Benchmark for stannite Zn2CuGaS4

### Lattice constant c
| source | value | notes |
|---|---|---|
| r2SCAN meta-GGA | 10.63 Å | calculated |
| GGA-PBEsol | 10.59 Å | calculated |
| expt. | 10.587 Å | 299 K, diffraction |

### Volume
| source | value | notes |
|---|---|---|
| r2SCANh | 19.07 Å³/atom | calculated |
| AM05 | 18.88 Å³/atom | calculated |
| GGA-PBEsol | 18.76 Å³/atom | calculated |
| PET-MAD-S 1.6 (machine-learned potential) | 19.11 Å³/atom | calculated |
| GGA-PBE | 19.8 Å³/atom | calculated |
| r2SCAN+D3(BJ) | 18.78 Å³/atom | calculated |
| PET-MAD-S 1.6+D3(BJ) (machine-learned potential) | 18.79 Å³/atom | calculated |
| r2SCAN meta-GGA | 19.07 Å³/atom | calculated |
| PET-OMat-S (machine-learned potential) | 19.63 Å³/atom | calculated |
| DFT-LDA | 18.28 Å³/atom | calculated |
| SevenNet-0 (machine-learned potential) | 19.68 Å³/atom | calculated |
| HSE12s | 19.51 Å³/atom | calculated |
| HSE06 hybrid DFT | 19.46 Å³/atom | calculated |
| TM | 18.92 Å³/atom | calculated |
| expt. | 19.03 Å³/atom | 299 K, diffraction |

### Lattice constant a
| source | value | notes |
|---|---|---|
| GGA-PBEsol | 5.324 Å | calculated |
| r2SCAN meta-GGA | 5.358 Å | calculated |
| expt. | 5.363 Å | 299 K, diffraction |